Simulation summary

When unstrained ZrO2 (P21/c) is measured, the band gap is 5.5 eV. Calculations on m-ZrO₂ ([100], [010] shear strain component = +6.75%) with mBJ yield a computed energy band gap of 4.69 eV.

Calculations on W6PtRh in P4/mmm (+2% uniaxial strain along [001], other dimensions held) with MS0 yield an average DOS within approximately ±0.2 eV of the Fermi level of 0.864 states/eV per atom.

With MACE-MPA-0 (machine-learned potential), we obtain for orthorhombic Y₄PSb₃ in Cmmm (remark: without LO-TO splitting) an ω_max(Γ) of 209 1/cm.

Calculations on CuLi2IrH6 in P-3m1 with DSH yield a computed minimum direct energy gap of 4.432 eV.

With vdW-DF-cx, we obtain for orthorhombic BaPdBi₂ in Cmcm an average DOS within approximately ±0.2 eV of the Fermi level of 0.362 states/eV per atom.

With r2SCAN, we obtain for tetragonal CoPd₄Zn in P4/mmm (pressurized to 6 GPa) (remark: doubtful: the cell isn't fully relaxed) an average DOS within approximately ±0.2 eV of the Fermi level of 0.646 states/eV per atom, a degree of spin polarisation around EF of -56.02 %, a largest single-site spin moment (m_max) of 2.301 μ_B and an orbital moment m_orb of the most strongly magnetic element of 0.092 μ_B.

Calculations on NiMgAs in F-43m with WC yield a heat of formation of -0.43 eV per atom.

Measurements on GaTe0.5Se0.5 (alloy, monoclinic, C2/m) find a band gap of 1.8 eV (nanostructure, photoluminescence). With rev-vdW-DF2, we obtain for hexagonal Ga₂TeSe in P6̄m2 (P6̄m2 ordering, 33% unlike pairs) a computed energy band gap of 0.00 eV.